Simulation summary

crystal, space group, system, theory, remark, highest zone-center phonon [cm-1], measured
FeNiP (iron nickel phosphide), "P-62m, No. 189", -, r²SCAN, without LO-TO splitting, 408, -
CsIBr2, R-3m, -, AM05, without LO-TO splitting, 171, -
Y-Cu-Ga compound YCu2Ga3, "P6/mmm, No. 191", -, PET-MAD-S 1.6 (machine-learned potential), without LO-TO splitting, 278, -
InAsS, "P21/m, No. 11", +2.4% axial strain along [100] at fixed cross-section, GGA-PBEsol, "doubtful: differences from other cells or methods may come from unequal k-meshes, smearings or other settings; without LO-TO splitting", 283, -
ScGaTe3 (scandium gallium telluride), "Cmc21, No. 36", -, r2SCAN+D3(BJ), without LO-TO splitting, 249, -
HfZrTiN3 (hafnium zirconium titanium nitride), "P-3m1, No. 164", -, PET-OMAD-S (machine-learned potential), without LO-TO splitting, 567, -
Cs2ZnO2, I4/mmm, -, GGA-PBEsol, without LO-TO splitting, 753, -
TiRu2Ni, P4/mmm, -, r²SCAN, without LO-TO splitting, 255, -
Ca3N2 (calcium nitride), "P63/mmc, No. 194", -, GGA-PBEsol, without LO-TO splitting, 504, -
Cu2MgSnS2Se2, "C2, No. 5", -, SevenNet-l3i5 (machine-learned potential), without LO-TO splitting, 328, -
ScTlSe2, P63/mmc, -, GGA-PBEsol, without LO-TO splitting, 288, -
Hg4CdTe5 (mercury cadmium telluride), "I-4m2, No. 119", -, PET-OMAD-S (machine-learned potential), without LO-TO splitting, 147, "Hg0.8Cd0.2Te (alloy, F-43m): highest zone-centre phonon = 153.7 cm⁻¹ (film, 30 K, far-infrared reflectivity)"
InCdAs2 (indium cadmium arsenide), "P2/m, No. 10", -, PET-OMat-S (machine-learned potential), without LO-TO splitting, 226, -
Ta4ZrVN6 (tantalum zirconium vanadium nitride), "P-6, No. 174", -, MACE-MPA-0 (machine-learned potential), without LO-TO splitting, 486, -
MgPb2I6 (magnesium lead iodide), "C2/m, No. 12", uniaxially strained by +3% along [010], HSE06+D3(BJ), without LO-TO splitting, 224, -
Sr-La-Zn-In compound SrLaZn3In, "P3m1, No. 156", -, MACE-MPA-0 (machine-learned potential), without LO-TO splitting, 156, -
Hg2Zn2SeTe3, "P-4m2, No. 115", -, BEEF-vdW, without LO-TO splitting, 174, -
Sc2InYN4, Cm, -, GGA-PBEsol, without LO-TO splitting, 601, -
PNO2F6, "Cmmm, No. 65", at a pressure of 1 GPa, rVV10, without LO-TO splitting, 2324, -
PbZn3Hg2S5Se, "Cm, No. 8", -, HSE, without LO-TO splitting, 330, -
Sr-Ag-Mg compound Sr2AgMg, "Amm2, No. 38", -, vdW-DF, without LO-TO splitting, 195, -
ScHf2N2 (scandium hafnium nitride), "Immm, No. 71", -, GGA-PBEsol, without LO-TO splitting, 543, -
Ti4Pt4Sn3Si (titanium platinum tin silicide), "Pmm2, No. 25", -, GGA-PBEsol, without LO-TO splitting, 319, -
Ti-In-Ga compound Ti6InGa, "P-6m2, No. 187", in the Ti6InBi lattice, GGA-PBEsol, without LO-TO splitting, 255, -